When the (010) surface of orthorhombic CaAuInGa [Cmc21] (10.5 Å film) is calculated with r2SCAN meta-GGA, the D(E) averaged from about 0.2 eV below to about 0.2 eV above EF is 0.330 states/eV per atom. When the (110) surface of orthorhombic MgHf3N [Cmcm] (6.3 Å film) is calculated with DFT (PBEsol), the γ_surf is 2.22 J m-2. When the Zr_{Ba} defect (14-fold site) in triclinic Ba2Mg3Si4 [P-1] (1 in 8) is calculated with HSE06 hybrid DFT, the substitution energy is 2.29 eV. Experiment gives Hf3N4 (I-43d) a volume of 10.75 Å³/atom (diffraction). When Hf3N4 [Pnma] is calculated with r2SCAN meta-GGA, the average volume per atom is 12.1 Å^3/atom. We ran r2SCAN meta-GGA on a neutral S-on-Se antisite (next to 2 Cu and 2 In) in Cu2InSe2S [Cc] (36-atom cell) and found that its D(E) averaged from about 0.4 eV below to about 0.4 eV above EF is 0.485 states/eV per atom. When the (11-20) surface of trigonal RuRhCoAl [P3m1] (5.4 Å film) is calculated with r2SCAN+rVV10, the magnetic moment per atom is 0.91 μ_B/atom. We ran r2SCAN meta-GGA on the Ga_{S} defect (site 3 of 8) in monoclinic AsS2 [P21] (1 in 16) and found that its net μ_spin per cell is 1 μB and its highest spin moment of any atom is 0.096 μB. When a (010)-oriented slab of Ru2Si (about 8 Å thick, with Pd for the outermost Ru) is calculated with HSE12, the D(E) averaged from about 0.2 eV below to about 0.2 eV above EF is 0.308 states/eV per atom.